First-principles data

According to r²SCAN, CoNi7Ge4Si4 (space group #6) has a cell volume per atom of 12.5 A^3/atom.
According to PW91, In3PAsBi (space group Pm) has a cell volume per atom of 32.0 A^3/atom.
According to optB88-vdW, WTiSe2Te2 (space group #156) has a cell volume per atom of 25.0 A^3/atom.
According to GGA-PBEsol, NBT (space group #146) (+0.8% uniaxial strain along [0001]) has a cell volume per atom of 11.7 A^3/atom.
According to r²SCAN, rock-salt NaCl has a cell volume per atom of 21.9 A^3/atom. In experiments on NaCl (Fm-3m), the volume is 22.43 Å³/atom (diffraction).
At the r²SCAN level, Na4LiF5 (space group I4/mmm) shows a cell volume per atom of 11.4 A^3/atom.
According to PET-OMAD-S (machine-learned potential), potassium metaaluminate (space group #227) has a cell volume per atom of 16.1 A^3/atom. In experiments on KAlO2 (Pbca), the volume is 14.35 Å³/atom (300 K, diffraction).
According to r²SCAN, ordered Sn0.3125Ge0.0625Si0.625 (space group #3) has a cell volume per atom of 24.4 A^3/atom.
At the DFT-LDA level, ordered PbS0.5Se0.5 (space group #59) (at 1.5 GPa) shows a cell volume per atom of 25.2 A^3/atom.
At the GGA-PBE level, Sn3Se2Te (space group #164) (+1.5% biaxial strain in the (0001) plane) shows a cell volume per atom of 29.7 A^3/atom.
At the GGA-PBE level, TaNbN (space group P3m1) shows a cell volume per atom of 13.7 A^3/atom.
According to PET-MAD-S 1.6 (machine-learned potential), AlCu (space group Pmmn) (+1.2% biaxial strain in the (010) plane) has a cell volume per atom of 13.4 A^3/atom. Experiment gives unstrained AlCu (C2/m) a volume of 14.03 Å³/atom (diffraction).